Computed values

Compound, Symmetry, System, Theory, Remark, Result, experiment
MgZnTe₂, "R3m, No. 160", "(112̄0) face, t_film = 8.8 Å", r2SCAN, -, mean distance to the nearest neighbour 2.647 Å; distance between the film's outermost nuclei 7.326 Å; shortest distance between two atoms 2.585 Å, -
TiSi2-type titanium digermanide, -, "(001) face, t_film = 6.6 Å", MACE-MPA-0 (machine-learned potential), -, surface energy 1.40 J/m², -
ilmenite potassium metaantimonate, -, "(101̄1) face, t_film = 4.5 Å", SevenNet-l3i5+D3(BJ) (machine-learned potential), -, surface energy 0.72 J/m², -
GeSiCSn, "P3m1, No. 156", "(112̄0) face, t_film = 7.4 Å", PBEsol, -, electron affinity 4.34 eV, -
ZrGe5N8, R-3m, "neutral Zr-on-Ge antisite (4-fold site), 28-atom cell", HSE06@PBE, -, calculated widest gap near the Fermi level 2.764 eV; calculated gap between filled and empty levels 2.764 eV, -
Ca₂Cd₆SiGe, "P4mm, No. 99", -, PBEsol, -, density of states within about 0.4 eV of the Fermi level 0.381 states/eV per atom, -
L12 Pd₃Au, -, -, PBE, -, bulk modulus 163 GPa, -
WMoSe₂Te₂, "P3m1, No. 156", "bismuth dopant on a selenium site (Bi_Se) (next to 3 Mo), substitution level 1/8", PET-OMat-S (machine-learned potential), doubtful: it includes the strain energy of another functional's geometry, substitution energy 1.69 eV, -
Ba₃ZrHf₂O₉, "P4/mmm, No. 123", "neutral barium vacancy (V_Ba) (site 1 of 2), 30-atom supercell", PBEsol, -, largest spin moment on one atom 0.133 μB, -
rock-salt yttrium phosphide, "Fm3̄m, No. 225", -, PBE, -, bulk modulus 86 GPa, -
AuCu₃Sn₄, "P3̄m1, No. 164", "(101̄0) face, t_film = 11.0 Å", PBE+D3(BJ), doubtful: it includes the strain energy of another functional's geometry, surface energy 1.09 J/m², -
manganese aluminum (MnAl), "P4/mmm, No. 123", "(110) face, t_film = 15.5 Å", PBEsol, -, magnetic moment 1.17 μB per atom, -
zinc metastannate (ZnSnO₃), "C2/m, No. 12", "(100) face, t_film = 6.3 Å", PBE, -, ionization energy 6.22 eV, -
SrTe₂, "Pa3̄, No. 205", "(001) face, t_film = 11.9 Å", HSE06@PBE, -, electron affinity 3.16 eV, -
orthorhombic ZnSiN2, Pna21, "(100) surface, 5.2 Å film", r2SCAN, -, ionization energy 5.61 eV, -
TaNbRu₃Co₃, "P4mm, No. 99", -, r2SCAN, -, lattice constant a 3.756 Å; lattice constant c 7.478 Å; density 11.87 g/cm³; mean distance to the nearest neighbour 2.594 Å; mean distance from Nb to its 12 nearest neighbours 2.678 Å, -
FeOCl-type titanium nitride bromide, -, "2D slab, 1-layer-thick film", LDA, -, electron affinity 5.90 eV, -
EuGe2-type barium disilicide, -, "strontium dopant on a barium site (Sr_Ba), substitution level 1/9", PBE, -, substitution energy 0.07 eV, -
Mo4S5SeTe2, P3m1, "neutral Mo-on-Te antisite (site 1 of 2), 36-atom cell", rev-vdW-DF2, -, mean outward shift of the defect site's first shell of neighbours -0.160 Å; largest shift of a host atom 0.356 Å, -
Pt2Mo-type VNi₂, "Immm, No. 71", "(010) face, t_film = 3.6 Å", PBEsol, -, work function 4.24 eV, -
KCaCO₃F, "P6̄m2, No. 187", "(112̄0) face, t_film = 7.7 Å", r2SCAN, -, ionization energy 6.01 eV, -
Hf₂Sn₆PS₁₅, "Cm, No. 8", near pair, HSE06, -, calculated widest gap near the Fermi level 1.067 eV; calculated gap between filled and empty levels 1.067 eV, -
A15 Nb3Sn, Pm-3n, -, PW91, -, volume 19.0 Å³ per atom, volume = 18.33 Å³/atom (diffraction)
LaCuGe, "P6₃/mmc, No. 194", "(112̄0) face, t_film = 8.6 Å", PET-OMat-S (machine-learned potential), -, surface energy 1.21 J/m², -